| compound | space group | case | functional | remark | result | measured |
|---|---|---|---|---|---|---|
| (010)-oriented ordered NiGe0.5Si0.5 surface | P21/m | film 6.8 angstroms in thickness | PW91 | doubtful: it includes the strain energy of another functional's geometry | surface energy per unit area 1.55 J m-2 | - |
| (11-20)-oriented LaY surface | R3m | film 3.7 angstroms in thickness | DFT-PBE | - | mean nearest-neighbor separation 3.436 Å; film thickness (nucleus to nucleus) 2.226 Å; shortest interatomic distance 3.351 Å | - |
| (11-20)-oriented ordered Cd0.5Zn0.5Se0.5Te0.5 surface | P3m1 | film 8.7 angstroms in thickness | PBE+D3(BJ) | - | ionization potential (IP) 5.55 eV | - |
| IrPd2NiGe2 | P-4m2 | - | DFT-PBE | - | formation energy from the elements -0.39 eV/atom | - |
| (110)-oriented thorium disilicide surface | I41/amd | film 5.8 angstroms in thickness | MACE-MPA-0 (machine-learned potential) | - | surface energy per unit area 1.01 J m-2 | - |
| Ti4Al3Si5 | Cm | - | DFT-r2SCAN | - | formation energy from the elements -0.50 eV/atom | - |
| (010)-oriented ordered Mg0.5Zn0.5O surface | C2/m | film 4.5 angstroms in thickness | DFT-PBEsol | - | ionization potential (IP) 4.48 eV | - |
| ScAgP2S6 | P-31c | - | DFT (LDA) | - | cell volume per atom 19.7 A^3/atom | volume 21.28 Å³/atom (diffraction) |
| W | Im-3m | (111) surface, 10.1 Å film | DFT-PBE | - | surface energy per unit area 3.54 J m-2 | W (Im-3m): mean surface energy 2.8 J/m² (crystal-vapor) |
| SnGe3SSe3 | Pm | neutral Sn-on-Se antisite (next to 3 Ge), 32-atom cell, from the pure elements | r2SCAN+rVV10 | doubtful: it includes the strain energy of another functional's geometry | defect formation enthalpy ΔH_f 2.12 eV | - |
| HfSSe | P-3m1 | - | HSE03 | - | computed band-gap energy 1.07 eV | - |
| (110)-oriented RuNi surface | P4/mmm | film 16.5 angstroms in thickness | DFT-PBE | - | mean nearest-neighbor separation 2.557 Å; film thickness (nucleus to nucleus) 14.55 Å; shortest interatomic distance 2.505 Å | - |
| Li2AgAl | F-43m | neutral silver on the lithium site (Ag_Li) (next to 4 Al and 4 Li), 32-atom supercell | WC | - | DOS within ~0.4 eV of E_F 0.323 states/eV per atom | - |
| TaW2N3 | P-6m2 | neutral vacant tungsten site (Va_W), 24-atom simulation cell, with respect to the elemental phases | TPSS | doubtful: it includes the strain energy of another functional's geometry | defect formation enthalpy ΔH_f -1.65 eV | - |
| HfTiGeSi3 | - | (100) film, about 9 Å thick (on the ordered crystal's own axes), with Sn for the outermost Ge | DFT-r2SCAN | - | DOS within ~0.2 eV of E_F 0.486 states/eV per atom | - |
| Fe5Ni | Cmmm | - | SevenNet-0 (machine-learned potential) | - | cell volume per atom 11.4 A^3/atom | - |
| ordered MgSn0.5Si0.5N2 | Pc | - | DFT-PBEsol | - | isotropic shear modulus μ (Hill approximation) 76.57 GPa; Young's modulus (Voigt–Reuss–Hill average) 196.0 GPa; maximum zone-centre vibrational frequency of the computational cell 827.1 cm⁻¹ | - |
| KLaFeTaO6 | P4mm | neutral vacant oxygen site (Va_O) (site 2 of 4), 30-atom supercell | AM05 | not the ground state | DOS within ~0.4 eV of E_F 0.282 states/eV per atom; spin polarization near E_F -76.92 %; net spin magnetic moment per cell 11.12 μ_B; highest spin magnetic moment among all atomic sites 3.629 μ_B | - |
| antifluorite sodium telluride | - | neutral vacant sodium site (Va_Na), 24-atom supercell, Te-rich conditions | PBE+D3(BJ) | doubtful: it includes the strain energy of another functional's geometry | defect formation enthalpy ΔH_f 1.41 eV | - |
| ordered Cd0.5Zn0.5Se | R3m | substitutional gallium impurity at the cadmium site (Ga_Cd), on 1 of 7 sublattice sites | DFT (LDA) | doubtful: it includes the strain energy of another functional's geometry | ΔE_sub 0.72 eV | - |
| Cd2ZnSTe2 | P3m1 | neutral cadmium on the zinc site (Cd_Zn), 24-atom simulation cell, with respect to the elemental phases | PBE+D3(BJ) | doubtful: it includes the strain energy of another functional's geometry | defect formation enthalpy ΔH_f 0.20 eV | - |
| Pb5S4Te | C2/m | (010) surface, 4.3 Å film | DFT-PBE | - | EA 3.18 eV | - |
| Cd2ZnS2Se | I-4m2 | neutral Se vacancy, 30-atom cell, from the pure elements | PET-OMat-S (machine-learned potential) | - | defect formation enthalpy ΔH_f 2.50 eV | - |
| PtNiGe2 | Pmn21 | (100) surface, 5.4 Å film | WC | - | work function 4.53 eV | - |